Simulation summary

compound, space group, system, functional, remark, result, lab value
hafnium platinum silicide HfPtSi, Pnma, "(010)-oriented surface, 5.8 Å film", PBEsol, -, surface energy γ 2.53 J/m^2, -
calcium copper silicide CaCu2Si2, I4/mmm, -, PBE, -, cell length a 4.075 angstrom; lattice constant c 9.898 angstrom, "a = 4.04, c = 10 Å (diffraction)"
orthorhombic tridymite (O2Si), C222_1, "(110)-oriented surface, 13.1 Å film", HSE06@PBE, -, calculated band gap 3.46 eV, "bulk O2Si (α-quartz, P3121): band gap = 8.9 eV"
Ge3Si2Sn, P3m1, -, PET-MAD-S 1.6 (machine-learned potential), -, elastic stiffness constant C44 32.62 GPa, -
hcp Fe(0001) surface, P6_3/mmc, 9.5 Å film, r2SCAN, doubtful, N(E) within ~0.2 eV of E_F 1.516 states/eV per atom, -
BiInSb2Te6, Cm, "freestanding sheet, 2 layers", LDA, doubtful, VBM depth below vacuum 4.84 eV, -
Hf2Nb2Mo2C5, Cm, "W substituting for Mo (site 2 of 2), 16.7% W", PBEsol, -, N(E) within ~0.4 eV of E_F 0.346 states/eV per atom, -
mercury zinc telluride HgZnTe2, P3m1, "(11-20)-oriented surface, 9.0 Å film", HSEsol, -, calculated band gap 1.83 eV, -
face-centered cubic Co(110) surface, -, 5.0 Å film, SevenNet-0 (machine-learned potential), -, surface energy γ 2.45 J/m^2, "Co (Fm-3m): mean surface energy = 1.95 J/m² (solid-vapour, near melting point)"
vanadium tin telluride VSnTe4, P2/m, "Va_{V}⁰ center, 24-atom cell, from the pure elements", r²SCAN+rVV10, doubtful: it includes the strain energy of another functional's geometry, energy of formation 2.52 eV, -
InSbSe3, R3m, -, r²SCAN+D3(BJ), -, atomic volume 26.3 A^3/atom, -
Li-Cu-Sn compound LiCu2Sn, P6_3/mmc, "(10-10)-oriented surface, 10.9 Å film", LDA, -, surface energy γ 1.73 J/m^2, -
HfO2, Pca21, "N substituting for O (3-fold site), 6.25% N", PBEsol, -, total magnetization of the cell 1 μ_B; maximum atom-resolved spin moment 0.495 μ_B, -
B2NP(11-20) surface, P3m1, 10.1 Å film, r2SCAN, doubtful: it includes the strain energy of another functional's geometry, surface energy γ -0.15 J/m^2, -
HfZrC2, P4/mmm, "(110) surface, 11.6 Å film", PBE, -, surface energy γ 1.76 J/m^2, -
C5Ge18Sn, P31m, -, PBEsol, -, atomic volume 18.3 A^3/atom, -
Ag-In compound Ag2In5, C2/m, "C_{i}⁰ center, 28-atom cell", r²SCAN+SOC, -, N(E) within ~0.4 eV of E_F 0.374 states/eV per atom, -
AsGa2N(11-20) surface, P3m1, 3.6 Å film, PBEsol, -, VBM depth below vacuum 5.32 eV, -
tantalum sulfide TaS2, -, "Nb_{Ta} center in a sheet, 8.33% Nb", PBEsol, -, height difference Δz between the highest and lowest atoms 3.156 angstrom; ⟨d⟩ from the doped site to its 6 NNs 2.483 angstrom; relative change in area per atom 0.018 %, -
Cu-Al compound CuAl7, P2/m, "Vac_{Al}⁰ center (site 4 of 5), 32-atom cell", PBEsol, -, N(E) within ~0.4 eV of E_F 0.383 states/eV per atom, -
CuSnO2, P4mm, "sheet, 2 layers", LDA, doubtful, N(E) within ~0.2 eV of E_F 0.368 states/eV per atom, -
Co2NiSi6, C2/m, -, PBEsol, -, N(E) within ~0.4 eV of E_F 0.234 states/eV per atom, -
Cu-Ni-Sn compound Cu2NiSn, Cmcm, "(001)-oriented surface, 8.7 Å film", RPBE, doubtful: it includes the strain energy of another functional's geometry, surface energy γ 0.78 J/m^2, -
NbNiAl2, I-4m2, "(100) surface, 3.8 Å film", MACE-MPA-0 (machine-learned potential), -, surface energy γ 1.62 J/m^2, -